MgZn2O3 (I4/mmm), at 4.5 GPa by GW (G₀W₀@r²SCAN) => theoretical energy gap 3.8 eV [expt.: MgZn2O3 (alloy, P63mc): band gap 3.99 eV (film, optical transmission)]